Task: estimate the HISS result for WTiMo2S8 in Pmm2, no. 25.
Answer: electronic density of states near the Fermi level (within about 0.4 eV) 0.139 states/eV per atom

Q: What does BEEF-vdW give for As substituting for Se in TaMo3S7Se in P3m1 (1 in 4) (remark: doubtful: it includes the strain energy of another functional's geometry)?
A: The substitution energy is 1.5 eV.

Q: What does LDA give for Sc2MoSi2(100) in P4/mbm, no. 127 (film thickness 13.3 Å)?
A: The electronic density of states near the Fermi level (within about 0.2 eV) is 0.806 states/eV per atom.

Q: What does TASK give for an ultrathin sheet of InSb3S6 in Cmc21, no. 36 (2 layers thick)?
A: The conduction band minimum below the vacuum level is 3.9 eV.

Q: What does r²SCAN give for CsNaPtAs2(100) in Cmcm, no. 63 (film thickness 10.2 Å)?
A: The conduction band minimum below the vacuum level is 1.6 eV.

Experiment gives undoped RbH (Fm-3m) an optical gap of 4.91 eV (at an unstated temperature, by optical transmission).
Task: estimate the PBEsol result for Ba substituting for Rb in RbH in Pm-3m (1 in 16) (remark: doubtful: the moment doesn't fit the electron count, so bands are partly filled on this k-mesh).
Answer: computed largest energy gap near the Fermi level 2.003 eV and computed E_gap (HOMO-LUMO) 0.000 eV

In the lab, HFeO2 (α (goethite), Pnma) shows an ordered moment of 4 μB (for Fe).
Task: estimate the HISS result for HFeO2 in P1, no. 1.
Answer: computed largest energy gap near the Fermi level 4.380 eV, computed E_gap (HOMO-LUMO) 4.380 eV and highest spin magnetic moment among all atomic sites 4.192 μ_B

Task: estimate the LDA result for Mg substituting for Zn (site 1 of 2) in Au8AgZn5 in I-4 (1 in 10).
Answer: electronic density of states near the Fermi level (within about 0.4 eV) 0.275 states/eV per atom